Simulation summary

crystal, symmetry, system, experimental value, theory, remark, result
Al₂₀V₂La, "Fd3̄m, cubic", -, volume = 16.99 Å³/atom (diffraction), B3LYP, -, volume 17.1 Å³ per atom
CePO₄, "P2₁/c, monoclinic", -, -, HSE06, -, elastic constant C33 168 GPa; elastic constant C44 50.8 GPa; elastic constant C66 47.6 GPa
rutile TiO2, P42/mnm, -, "refractive index = 2.75 (rutile, mean index), size of the birefringence = 0.287 (rutile, at 589 nm)", PBE+D3, "of the electrons alone, at long wavelengths", refractive index 2.80; birefringence 0.253
Rb2AgVS4, Fddd, on the r2SCAN+rVV10 structure, -, B3LYP, -, calculated band gap 2.73 eV
ZrSe₃, "P2₁/m, monoclinic", at the r2SCAN+rVV10 geometry, "optical gap = 1.2 eV (ZrSe3 type, optical absorption)", DD-RSH-CAM with spin-orbit coupling, -, calculated band gap 1.03 eV
GdVO4, I41/amd, -, "a = 7.213, c = 6.348 Å", r²SCAN+D4, -, lattice constant a 7.193 Å; lattice constant c 6.332 Å
Nb5Ge3, I4/mcm, -, "a = 10.148, c = 5.152 Å (α, Mo5Si3 type)", r²SCAN, -, lattice constant a 10.188 Å; lattice constant c 5.138 Å
Sn₂Mn, "I4/mcm, tetragonal", -, "formation enthalpy = -27.4 kJ/mol, or -0.0947 eV/atom (tetragonal, 298 K)", RPBE, -, formation energy 0.03 eV per atom
TlSe-type TlS, -, -, -, r²SCAN+rVV10, -, cohesive energy 3.04 eV per atom
hcp Y, "P6₃/mmc, hexagonal", -, "longitudinal speed of sound = 4280 m/s (α), transverse speed of sound = 2.4 km/s, Debye temperature = 268 K (calorimetric, low-temperature specific heat)", PBE+D3, -, longitudinal speed of sound 4.09 km/s; transverse speed of sound 2.41 km/s; Debye temperature 251 K
TmPO₄, "I4₁/amd, tetragonal", -, "Young's modulus = 162 GPa (polycrystal, 98% dense), Poisson's ratio = 0.303 (polycrystal, 98% dense)", PBE0, -, isotropic shear modulus 73.8 GPa; isotropic Young's modulus 191 GPa; isotropic Poisson's ratio 0.296; elastic constant C11 289 GPa; elastic constant C12 31.6 GPa; elastic constant C13 104 GPa
Nb₂K₄S₁₁, "Pca2₁, orthorhombic", -, "a = 13.107, b = 7.471, c = 17.966 Å (293 K, diffraction, on the paper's own axes)", PBE+D3, -, lattice constant a 13.079 Å; lattice constant b 7.382 Å; lattice constant c 17.752 Å
BaCu2GeS4, P3121, -, -, LAK, -, formation energy -1.00 eV per atom
Ta₂K₃AsS₁₁, "Cc, monoclinic", -, -, revTPSS, -, lattice constant a 14.429 Å; lattice constant b 12.805 Å; lattice constant c 9.570 Å; cell angle β 98.94 degrees
perovskite CoRbF₃, -, geometry optimized at the r²SCAN+U level, -, "r²SCAN+U with independent particles and G0W0's gap, where absorption reaches 1 per μm", -, calculated optical gap 6.93 eV
spinel Cr₂MnS₄, "Fd3̄m, cubic", -, "saturation moment per atom = 0.186 μB (spinel, low temperature, canted Mn sublattice)", BEEF-vdW, -, magnetic moment 0.86 μB per atom
gray As, "R3̄m, rhombohedral", -, cohesive energy = 302.5 kJ/mol (atomisation enthalpy), r²SCAN, it relaxed far from the starting structure, cohesive energy 2.87 eV per atom
hexagonal Na3Sb, P63/mmc, -, volume = 29.48 Å³/atom (diffraction), B3LYP, -, volume 29.8 Å³ per atom
scheelite-type MoCaO₄, -, -, "C33 = 127 GPa (powellite, single crystal, 298 K), C44 = 36.74 GPa (tetragonal, single crystal, 298 K), C66 = 45.1 GPa (tetragonal, single crystal, 298 K)", BEEF-vdW, -, elastic constant C33 103 GPa; elastic constant C44 30.2 GPa; elastic constant C66 36.6 GPa
AlV₂C MAX phase, -, -, bulk modulus = 152 GPa (sound velocities), AM05, -, bulk modulus 185 GPa
corundum-type V₂O₃, "R3̄c, rhombohedral", -, formation enthalpy = -296 kcal/mol (298 K), MS2, -, formation energy -2.58 eV per atom
B20 CoSi, -, -, -, r²SCAN+D4, -, spin moment of Co 0.00 μB
CsDyZnTe3, Cmcm, -, "volume = 35.46 Å³/atom (153 K, diffraction)", r²SCANh, -, volume 36.7 Å³ per atom
Pd2HfGa, Fm-3m, -, -, MS2, -, volume 15.9 Å³ per atom